Calculated properties

Li₃NbS₄ (P-43m)
functional: optB88-vdW
remark: doubtful
electron effective mass: 1.88 m_e

elpasolite Rb₂KFeF₆, at the lattice parameters of Rb₂KScF₆
functional: WC
magnetic moment: 0.50 μB/atom

CoRuCuAl (I-4m2)
functional: LDA
density of states within about 0.2 eV of the Fermi level: 1.089 states/eV per atom
mean Fermi velocity: 2.064 10⁵ m/s
spin polarisation near the Fermi level: -25.40 %
largest spin moment on one atom: 0.984 μB

YAlO₃ (R-3c), (0001) plane strained biaxially by +1.5%
functional: PBEsol
lattice constant a: 5.335 Å
lattice constant c: 12.50 Å
density: 5.297 g/cm³
mean distance to the nearest neighbour: 1.975 Å
shortest distance from Al to its first shell of neighbours: 1.906 Å
longest distance from Al to its first shell of neighbours: 1.906 Å
lab value: YAlO3 (orthorhombic, Pnma): density 5.35 g/cm³ (single crystal, undoped)

AuCu3-type LuPd₃
functional: PBE
remark: doubtful
density of states within about 0.2 eV of the Fermi level: 0.569 states/eV per atom

InGa₂AlP₄ (Cm)
functional: PBEsol
volume: 21.4 Å³/atom

Pt₂SSeTe₂ (P3m1)
functional: rSCAN
remark: doubtful: it includes the strain energy of another functional's geometry
formation energy: -0.39 eV/atom

Ba2SrTi3O9 (Cmmm), +2% biaxial strain in the (001) plane
functional: r2SCAN
longest distance from Ba to its first shell of neighbours: 2.905 Å
strain normal to the (001) plane: -1.289 %

Ti₂RuSeS₂ (C2)
functional: PBEsol
density: 6.282 g/cm³
mean distance to the nearest neighbour: 2.411 Å
lattice constant a: 7.249 Å
lattice constant b: 5.678 Å
lattice constant c: 4.557 Å
β of the conventional cell: 106.7 °

TaNbCo6 (P4/mmm), +0.8% uniaxial strain along [001]
functional: PW91
density of states within about 0.2 eV of the Fermi level: 1.058 states/eV per atom

NbTaO₄ (I-4m2)
functional: r2SCAN
density of states within about 0.2 eV of the Fermi level: 0.239 states/eV per atom

FeTaO₄ (Cmmm)
functional: HSE06
remark: not the ground state
magnetic moment: 0.83 μB/atom

alpha-cristobalite SiO2 (P41212), -1% uniaxial strain along [110]
functional: HSE06@PBE
calculated band gap: 7.43 eV
lab value: unstrained SiO2 (amorphous): band gap 8.8 eV (photoconductivity threshold taken as the gap)

Sr4Cl5F3 (P-43m)
functional: PBEsol
volume: 23.7 Å³/atom

InAgF₂Cl₂ (P4mm), at 1 GPa
functional: PBE+D3(BJ)
volume: 17.5 Å³/atom

SiGe (P3m1), (0001) plane strained biaxially by +3%
functional: PBEsol
lowest optical phonon at the zone centre (negative if imaginary): 55.42 cm⁻¹

ScGa2AlO6 (R3)
functional: MACE-MPA-0+D3(BJ) (machine-learned potential)
shear modulus (Hill average): 89.88 GPa
Young's modulus (Hill average): 233.6 GPa
elastic constant C11: 363.9 GPa
elastic constant C12: 168.2 GPa
elastic constant C13: 111.8 GPa
elastic constant C33: 270.1 GPa

cattierite (CoS₂), at 1.5 GPa
functional: MACE-MPA-0 (machine-learned potential)
volume: 13.4 Å³/atom
lab value: CoS2 (Pa-3) at ambient pressure: volume 14.16 Å³/atom (295 K, diffraction)

B2 AlRh
functional: BLYP
volume: 14.2 Å³/atom

Zr3MoSi4 (Pm)
functional: MACE-MPA-0 (machine-learned potential)
volume: 16.8 Å³/atom

Ru₃Co₂Ni (P-3m1), at the lattice parameters of Fe₃Co₂Ni
functional: PBEsol
mean distance to the nearest neighbour: 2.397 Å
mean distance from the Ru site to its 8 nearest neighbours: 2.427 Å

CoBr₂, free-standing 2D crystal
functional: PBE
remark: doubtful: so small a gap may close between the k-points
calculated band gap: 0.05 eV

NiClI, free-standing 2D crystal, under an in-plane biaxial strain of +1.2%
functional: PBEsol
remark: doubtful
magnetic moment: 0.66 μB/atom

SnSi4Ge5 (Imm2), +2% biaxial strain in the (001) plane
functional: GFN1-xTB (tight binding)
remark: doubtful: the gap is so narrow that the bands may be crossed or inverted
calculated band gap: 0.14 eV